First-principles data

At the PET-OMat-S (machine-learned potential) level, monoclinic PbGeSi$_{4}$ in Cm, #8 shows a lowest q = 0 optical phonon frequency ν$_{opt}$ (minus sign if imaginary) of 62.80 cm⁻¹, an average κ$_{L}$ at 300 K of 19.38 W m⁻¹ K⁻¹ and an isotopically pure lattice thermal conductivity κ$_{pure}$ at 300 K, averaged over x, y and z of 20.04 W m⁻¹ K⁻¹. At the DFT-r2SCAN level, InAl3NSb3 in R3m shows a lowest q = 0 optical phonon frequency ν$_{opt}$ (minus sign if imaginary) of 53.08 cm⁻¹. At the PBEsol0 level, RbCrS2 in R3m (+1% biaxial strain in the (10-10) plane) shows a lowest q = 0 optical phonon frequency ν$_{opt}$ (minus sign if imaginary) of 84.28 cm⁻¹. At the DFT-PBEsol level, tetragonal Pd$_{2}$Ni$_{4}$ZnCd$_{5}$ in I4/mmm, #139 shows a lowest q = 0 optical phonon frequency ν$_{opt}$ (minus sign if imaginary) of 73.58 cm⁻¹. According to r2SCAN+rVV10, SnI2 in C2/m has a lowest q = 0 optical phonon frequency ν$_{opt}$ (minus sign if imaginary) of 17.91 cm⁻¹. At the DFT-PBEsol level, chalcopyrite MgSiN$_{2}$ (uniaxial strain ε = +1.5% along [110]) shows a lowest q = 0 optical phonon frequency ν$_{opt}$ (minus sign if imaginary) of 282.3 cm⁻¹, an average κ$_{L}$ at 300 K of 54.12 W m⁻¹ K⁻¹, a phonon thermal conductivity perpendicular to the c-axis at 300 K of 56.85 W m⁻¹ K⁻¹, a phonon thermal conductivity along the c-axis at 300 K of 48.65 W m⁻¹ K⁻¹ and an isotopically pure lattice thermal conductivity κ$_{pure}$ at 300 K, averaged over x, y and z of 57.11 W m⁻¹ K⁻¹. Measurements on unstrained MgSiN2 (Pna21) find a thermal conductivity of 23 W/(m K) (polycrystal, 300 K), a thermal conductivity of 21.9 W/(m K) (ceramic) and a thermal conductivity of 23 W/(m K) (ceramic, 300 K). At the vdW-DF2 level, tetragonal Ti$_{2}$W in I4/mmm, #139 shows a lowest q = 0 optical phonon frequency ν$_{opt}$ (minus sign if imaginary) of 158.6 cm⁻¹. At the DFT-r2SCAN level, rhombohedral KTlPb$_{2}$Br$_{6}$ in R3, #146 (using the KTlSn$_{2}$Br$_{6}$ cell parameters) shows a lowest q = 0 optical phonon frequency ν$_{opt}$ (minus sign if imaginary) of 32.83 cm⁻¹. According to DFT-r2SCAN, AgAlTe2 in Pmn21 (+1.6% biaxial strain in the (100) plane, other dimensions held) has a lowest q = 0 optical phonon frequency ν$_{opt}$ (minus sign if imaginary) of 24.88 cm⁻¹. At the DFT-HSE06 level, KRb3Ag4Se4 in No. 107 (shear strain of +1.8% between the [001] and [110] directions) shows a lowest q = 0 optical phonon frequency ν$_{opt}$ (minus sign if imaginary) of 36.43 cm⁻¹. At the MACE-MPA-0 (machine-learned potential) level, tetragonal TiMo$_{2}$Cr in P4/mmm, #123 shows a lowest q = 0 optical phonon frequency ν$_{opt}$ (minus sign if imaginary) of 129.9 cm⁻¹. At the PET-OMat-S (machine-learned potential) level, hexagonal YMgGa in P6$_{3}$mc, #186 (pressurized to 4 GPa) shows a lowest q = 0 optical phonon frequency ν$_{opt}$ (minus sign if imaginary) of 84.55 cm⁻¹. At the N12 level, trigonal Ca$_{2}$FeO$_{3}$ in P$\bar{3}$m1, #164 shows a lowest q = 0 optical phonon frequency ν$_{opt}$ (minus sign if imaginary) of 77.98 cm⁻¹. According to SevenNet-0 (machine-learned potential), trigonal Pt$_{7}$Ni$_{2}$ in P$\bar{3}$1m, #162 ((11$\bar{2}$0) in-plane biaxial strain of +0.8%) has a lowest q = 0 optical phonon frequency ν$_{opt}$ (minus sign if imaginary) of 42.20 cm⁻¹. According to DFT-r2SCAN, monoclinic Cd$_{2}$Si$_{2}$P$_{3}$As in C2, #5 has a lowest q = 0 optical phonon frequency ν$_{opt}$ (minus sign if imaginary) of 63.67 cm⁻¹, an average ε$_{∞}$ of 10.01 and a long-wavelength index of refraction (isotropic average) of 3.164. According to DFT-r2SCAN, Ba2AgCuTe2F2 in P-4m2 (at 2 GPa) has a lowest q = 0 optical phonon frequency ν$_{opt}$ (minus sign if imaginary) of 13.62 cm⁻¹, an average ε$_{∞}$ of 5.985 and a long-wavelength index of refraction (isotropic average) of 2.446. According to PET-OMAD-S (machine-learned potential), Mn in R-3m (-2% biaxial strain in the (0001) plane) has a lowest q = 0 optical phonon frequency ν$_{opt}$ (minus sign if imaginary) of 128.1 cm⁻¹. At the DFT-r2SCAN level, WNi3In2 in P4/mmm (on the lattice of WNi3Mg2) shows a lowest q = 0 optical phonon frequency ν$_{opt}$ (minus sign if imaginary) of 84.89 cm⁻¹. According to DFT (LDA), hexagonal YSi$_{2}$ in P6/mmm, #191 (uniaxial strain ε = +2.4% along [1$\bar{1}$00]) has a lowest q = 0 optical phonon frequency ν$_{opt}$ (minus sign if imaginary) of 136.1 cm⁻¹. At the PET-MAD-S 1.6 (machine-learned potential) level, tetragonal SrPtZn in P4/nmm, #129 shows a lowest q = 0 optical phonon frequency ν$_{opt}$ (minus sign if imaginary) of 70.20 cm⁻¹. At the DFT-PBEsol level, monoclinic LuFCl$_{2}$ in C2/c, #15 (pressurized to 16 GPa) shows a lowest q = 0 optical phonon frequency ν$_{opt}$ (minus sign if imaginary) of 101.4 cm⁻¹, an average ε$_{∞}$ of 4.032 and a long-wavelength index of refraction (isotropic average) of 2.008. According to PET-MAD-S 1.6 (machine-learned potential), HfPdIn2 in P4/mmm has a lowest q = 0 optical phonon frequency ν$_{opt}$ (minus sign if imaginary) of 81.53 cm⁻¹. According to MACE-MPA-0 (machine-learned potential), rhombohedral MgHg$_{3}$S$_{2}$Se$_{2}$ in R3m, #160 has a lowest q = 0 optical phonon frequency ν$_{opt}$ (minus sign if imaginary) of -96.01 cm⁻¹. At the DFT-PBEsol level, monoclinic Ca$_{2}$LuWO$_{6}$ in C2/m, #12 (using the Sr$_{2}$LuWO$_{6}$ cell parameters) shows a lowest q = 0 optical phonon frequency ν$_{opt}$ (minus sign if imaginary) of 81.23 cm⁻¹. According to HSEsol, cubic MgPtPdAl in F$\bar{4}$3m, #216 has a lowest q = 0 optical phonon frequency ν$_{opt}$ (minus sign if imaginary) of 112.8 cm⁻¹. According to DFT-HSE06, orthorhombic CuVO$_{3}$ in Cmcm, #63 has a lowest q = 0 optical phonon frequency ν$_{opt}$ (minus sign if imaginary) of -72.36 cm⁻¹. According to DFT-r2SCAN, Be2SSe in I-42d (at 16 GPa) has a lowest q = 0 optical phonon frequency ν$_{opt}$ (minus sign if imaginary) of 165.6 cm⁻¹, an average ε$_{∞}$ of 5.544, a long-wavelength index of refraction (isotropic average) of 2.354 and a double refraction (n$_{e}$ − n$_{o}$) of 0.000. According to DFT-HSE06, trigonal MgCd$_{3}$SeTe$_{3}$ in P3m1, #156 (uniaxial strain ε = +1.5% along [11$\bar{2}$0]) has a lowest q = 0 optical phonon frequency ν$_{opt}$ (minus sign if imaginary) of 25.94 cm⁻¹. At the DFT-HSE06 level, orthorhombic Mo$_{2}$PdSi$_{3}$ in Amm2, #38 (using the Mo$_{2}$GeSi$_{3}$ cell parameters) shows a lowest q = 0 optical phonon frequency ν$_{opt}$ (minus sign if imaginary) of 35.82 cm⁻¹. At the DFT-r2SCAN level, cubic FeNi$_{2}$Ge in Fm$\bar{3}$m, #225 shows a lowest q = 0 optical phonon frequency ν$_{opt}$ (minus sign if imaginary) of 148.2 cm⁻¹. At the PET-OMat-S+D3(BJ) (machine-learned potential) level, monoclinic Hf$_{2}$ZrS$_{2}$Se$_{4}$ in C2/m, #12 shows a lowest q = 0 optical phonon frequency ν$_{opt}$ (minus sign if imaginary) of 56.93 cm⁻¹. At the DFT-r2SCAN level, rhombohedral Lu$_{2}$ZnTiO$_{6}$ in R$\bar{3}$, #148 shows a lowest q = 0 optical phonon frequency ν$_{opt}$ (minus sign if imaginary) of 108.2 cm⁻¹, an average ε$_{∞}$ of 4.785, a long-wavelength index of refraction (isotropic average) of 2.187 and a double refraction (n$_{e}$ − n$_{o}$) of 0.022.